Computed values

We ran HSE06 with spin-orbit coupling on half-Heusler ZrNiSn (F-43m) (on the r2SCAN structure) and found that its theoretical Eg is 0.58 eV. As measured, ZrNiSn (F-43m) has a band gap of 0.46 eV (activation of high-temperature resistivity).

When potassium tantalate (KTaO3) (Pm-3m, cubic) is calculated with r2SCAN, the formation enthalpy is -2.94 eV atom⁻¹. In experiments on it, the formation enthalpy is -1408 kJ/mol (perovskite, powder, calorimetry).

We ran LDA on hexagonal iron germanide and found that its formation enthalpy is -0.16 eV atom⁻¹.

When tetragonal tungsten disilicide is calculated with PET-MAD (a learned potential that was trained on r2SCAN), at its own relaxed structure and not DFT's, the formation enthalpy is -0.31 eV atom⁻¹. Experiment gives WSi2 (I4/mmm) a formation enthalpy of -22 kcal/mol (C11 tetragonal).

When siderite (FeCO3) (R-3c) is calculated with revPBE+D3 (remark: D3 may have made this false), the formation enthalpy is -1.19 eV atom⁻¹. In the lab, it shows a formation enthalpy of -741 kJ/mol (298 K).

We ran r2SCAN0 on Ga4SnS7 (Pc, monoclinic) and found that its theoretical smallest direct band-gap energy Eg,dir is 4.44 eV. In the lab, it shows a band gap of 3.1 eV.

We ran HSE06 on Ba3ThSe7 (Imm2, orthorhombic) (using the r2SCAN-rVV10 relaxed structure) and found that its theoretical smallest direct band-gap energy Eg,dir is 1.78 eV.

We ran BEEF-vdW on β-silver molybdate (remark: without LO-TO splitting) and found that its highest-frequency Γ mode without LO–TO splitting is 829 cm⁻¹. Measurements on it find a highest zone-centre phonon of 873 cm⁻¹ (powder, micro-Raman).

When L12 LaPd3 (Pm-3m) is calculated with r2SCANh, the formation enthalpy is -0.91 eV atom⁻¹.

We ran LDA on lithium thiogermanate (Li4GeS4) (Pnma, orthorhombic) and found that its unit-cell parameter a is 13.800 Å, its length of lattice vector b is 7.589 Å and its c lattice constant is 5.993 Å. In the lab, it shows a = 14.034, b = 7.755, c = 6.15 Å (diffraction, on the paper's own axes).

We ran r2SCAN, at 300 K with vibrations on lithium oxide (Li2O) (Fm-3m, cubic) and found that its mean atomic volume is 8.2 Å3/atom. When Li2O (Fm-3m) is measured, the volume is 8.22 Å³/atom (diffraction).

We ran an optimally tuned hybrid with spin-orbit coupling on cubic cesium calcium chloride (using the r2SCAN-rVV10 relaxed structure) and found that its theoretical Eg is 9.03 eV.

When Mn5Si3-type pentatitanium trisilicide is calculated with r2SCAN+D3, the K0 is 154 GPa. Experiment gives it a bulk modulus of 140 GPa (single crystal, Hill average of elastic constants measured by resonance).

We ran RPBE on PbVO2(SeO3)F (Pbca, orthorhombic) (remark: it relaxed far from the starting structure) and found that its formation enthalpy is -1.60 eV atom⁻¹.

When CeRu4P12 (Im-3) is calculated with PBEsol, the unit-cell parameter a is 8.008 Å. Measurements on it find a = 8.042 Å (polycrystal, X-ray diffraction).

We ran optB86b-vdW on MnGeP2 (I-42d) and found that its mean atomic volume is 20.0 Å3/atom.

We ran BLYP on CaSi2B2O8 (Pnma) and found that its formation enthalpy is -2.84 eV atom⁻¹.

When CsCdAuS2 (Cmme, orthorhombic) is calculated with HSEsol, the mean atomic volume is 27.8 Å3/atom. Experiment gives it a volume of 27.93 Å³/atom (diffraction).

When SbSBr (Pnma) is calculated with HSE06, the mean atomic volume is 29.8 Å3/atom. In the lab, it shows a volume of 26.75 Å³/atom (diffraction).

We ran optB86b-vdW on titanium(III) oxychloride (TiOCl) (Pmmn, orthorhombic) and found that its rigidity modulus μ of the isotropic aggregate is 31.5 GPa, its polycrystalline Young's modulus E is 75.2 GPa, its isotropic Poisson ratio ν is 0.194, its elastic stiffness constant C11 is 150 GPa, its elastic stiffness constant C12 is 4.3 GPa and its elastic stiffness constant C13 is 16.5 GPa.

We ran vdW-DF-cx on rock-salt chromium nitride and found that its mean atomic volume is 8.5 Å3/atom. Experiment gives it a volume of 8.92 Å³/atom (diffraction).

When red bronze KMo3O9 (C2/m, monoclinic) is calculated with r2SCAN+D3, the total magnetic moment per atom is 0.00 Bohr magnetons per atom.

When cubic SrF2 (Fm-3m) is calculated with OFR2, the rigidity modulus μ of the isotropic aggregate is 40.1 GPa, the polycrystalline Young's modulus E is 102 GPa, the isotropic Poisson ratio ν is 0.276, the elastic stiffness constant C11 is 132 GPa, the elastic stiffness constant C12 is 48.4 GPa and the elastic stiffness constant C13 is 48.4 GPa. Experimentally, it has a shear modulus of 35 GPa (cubic, polycrystal, 293 K), a Young's modulus of 89 GPa, a Poisson's ratio of 0.29 (cubic, polycrystal, 293 K), a C11 of 123.5 GPa (fluorite, single crystal, 300 K, ultrasonic) and a C12 of 45 GPa (cubic, single crystal, 298 K).

When zirconium triiodide (ZrI3) (Pmmn, orthorhombic) is calculated with RPBE (remark: it relaxed far from the starting structure), the formation enthalpy is -1.00 eV atom⁻¹. Experiment gives ZrI3 (phase not stated) a formation enthalpy of -397.48 kJ/mol (298 K).

When spinel mercury indium sulfide (structure from r2SCAN relaxation) is calculated with B3LYP, the theoretical smallest direct band-gap energy Eg,dir is 1.88 eV. When it is measured, the smallest direct gap is 1.75 eV (optical reflection).

When Rb3Nb2AsSe11 (Cc, monoclinic) (using the r2SCAN-rVV10 relaxed structure) is calculated with HSE06 with spin-orbit coupling, the theoretical Eg is 1.92 eV.

When lithium thioindate (LiInS2) (Pna2_1, orthorhombic) (structure from r2SCAN relaxation) is calculated with G0W0 from PBE, the theoretical smallest direct band-gap energy Eg,dir is 3.63 eV. In the lab, it shows a band gap of 3.59 eV (298 K).

When GdPd3 (Pm-3m, cubic) is calculated with r2SCAN, the formation enthalpy is -0.85 eV atom⁻¹. Experimentally, GdPd3 (Pm-3m) has a formation enthalpy of -319 kJ/mol (powder, direct synthesis calorimetry).

When phenakite-type lithium molybdate is calculated with BEEF-vdW, the theoretical smallest direct band-gap energy Eg,dir is 4.38 eV.

We ran r2SCAN+D3 on defect stannite HgIn2Te4 and found that its mean atomic volume is 35.1 Å3/atom. Experimentally, HgIn2Te4 (I-4) has a volume of 33.81 Å³/atom (diffraction).

When K2Ca(CO3)2 (R-3m) is calculated with PBE+D3, the formation enthalpy is -2.09 eV atom⁻¹.

We ran r2SCAN+rVV10 on BaNd2ZnO5 (I4/mcm) (remark: 4f levels left out) and found that its theoretical Eg is 3.45 eV.